Simulation summary

Compound  Space group  System  Theory  Remark  Highest Γ-point phonon frequency [cm-1]  lab value
MnGa2In6  #189  -  MACE-MPA-0 (machine-learned potential)  doubtful: it relaxed to a cell whose proportions differ from the given one's by over 8%; without LO-TO splitting  137  -
Pb3CdSTe3  #160  -  PET-OMAD-S (machine-learned potential)  without LO-TO splitting  179  -
BaAg2SnS4  I222  -2.4% uniaxial strain along [010]  HSE06  without LO-TO splitting  358  -
Ca2CuInS4  #121  -  r2SCAN  without LO-TO splitting  299  -
MgSc2SnN4  #121  -  HSE12s  without LO-TO splitting  673  -
CaRuAl2  P4/mmm  -  PET-OMAD-S (machine-learned potential)  without LO-TO splitting  373  -
TiAl3  #47  -  PBEsol  without LO-TO splitting  334  -
Hf3Rh6Zn2Ga  Immm  at 5 GPa  r2SCAN  without LO-TO splitting  216  -
wolframite InTaO4  -  -  HSE06  without LO-TO splitting  832  highest zone-centre phonon 829 cm⁻¹ (powder, Raman scattering)
ZrSi2-type HfSi2  -  at 8 gigapascals  MACE-MPA-0 (machine-learned potential)  without LO-TO splitting  434  -
TiAu4  #87  (110) biaxial strain, ε = +0.8%  r2SCAN  without LO-TO splitting  198  -
Y2Sc2Sn2N  #139  -  PBEsol  without LO-TO splitting  452  -
BN  #187  uniaxially strained by +1% along [0001]  GFN1-xTB (tight binding)  without LO-TO splitting  1255  unstrained BN (hexagonal, AA' stacking, P63/mmc): highest zone-centre phonon 1367 cm⁻¹ (infrared spectroscopy)
CsRb2KS2  #115  uniaxially strained by +3.6% along [100]  PBEsol  without LO-TO splitting  176  -
Nb3Au  #223  (111) biaxial strain, ε = -1.5%  PBEsol  without LO-TO splitting  245  -
PbSe2  Pa-3  +1.2% biaxial strain in the (111) plane  GFN1-xTB (tight binding)  without LO-TO splitting  295  -